| compound | space group | functional | volume [Å³ per atom] | lab value |
|---|---|---|---|---|
| trigonal ThRh3Au2 | P-3m1 | DFT-r2SCAN | 17.4 | - |
| trigonal Zr6CN | P-31c | DFT-r2SCAN | 18.7 | - |
| tetragonal Mg2NiRhAs2 | P-4m2 | DFT-r2SCAN | 16.6 | - |
| cubic Ag7Te4 | P4_332 | r2SCAN+rVV10 | 24.2 | Ag7Te4 (P6/mmm): volume = 24.29 Å³/atom (diffraction) |
| Al12O17 | P63mc | DFT-r2SCAN | 10.7 | - |
| Y4Hf4N9 | Immm | DFT-r2SCAN | 13.9 | - |
| orthorhombic barium orthothiosilicate | Pnma | DFT-r2SCAN | 26.5 | - |
| orthorhombic CaAg3F6 | Cmmm | DFT-r2SCAN | 15.8 | - |
| hexagonal ScZr2SnN2 | P6_3/mmc | DFT-r2SCAN | 15.2 | - |
| Li3Pd2 | I4/mmm | r2SCAN+D4 | 13.4 | - |
| rhombohedral Y2Te2Se | R-3m | HSE06+D3 | 29.8 | - |
| Ti4V2O9 | P-3c1 | DFT-HSE06 | 10.3 | - |
| hexagonal MoCoP | P-62m | DFT-r2SCAN | 12.0 | - |
| trigonal Al2CrTe4 | P-3m1 | r2SCAN+rVV10 | 30.0 | - |
| TaW10Mo3As | P4/nmm | DFT-r2SCAN | 16.0 | - |
| triclinic H8Si9C4O15F6 | P1 | DFT-r2SCAN | 13.2 | - |
| chalcopyrite CuBS2 | - | B3LYP | 14.8 | - |
| Zn2GaMo3O8 | P43212 | r2SCAN+U | 11.6 | - |
| Ca7HgO8 | Fm-3m | DFT-r2SCAN | 13.8 | - |
| tetragonal Nb6AlBi | P4/mmm | DFT-PBEsol | 19.1 | - |
| orthorhombic YGe | Pnma | DFT-r2SCAN | 22.7 | - |
| Zn4In3Ga3As6Te4 | Pc | r2SCAN+rVV10 | 26.3 | - |
| orthorhombic MnFe2Al3 | Pmmm | DFT-r2SCAN | 13.2 | - |
| rhombohedral BiZn6IO12 | R-3 | r2SCAN+rVV10 | 11.6 | - |
| rhombohedral Ti7Nb2N9 | R-3m | DFT-r2SCAN | 9.8 | - |
| orthorhombic BaCaMg2Nb2N6 | Pmmn | DFT-r2SCAN | 14.2 | - |
| Gd4IrTe3 | P21/m | r2SCAN+rVV10 | 28.4 | - |
| orthorhombic BaAc2O4 | Pnma | DFT-r2SCAN | 19.3 | - |
| cubic gadolinium digermanate | Fd-3m | DFT-r2SCAN | 11.4 | Gd2Ge2O7 (P1): volume = 13.02 Å³/atom (diffraction) |
| monoclinic Mg2AlGeAs3Te | P2_1 | DFT-HSE06 | 26.2 | - |
| trigonal ScHfO2 | P-3m1 | DFT-r2SCAN | 12.7 | - |
| tetragonal LaAsS | P4mm | r2SCAN+rVV10 | 23.8 | - |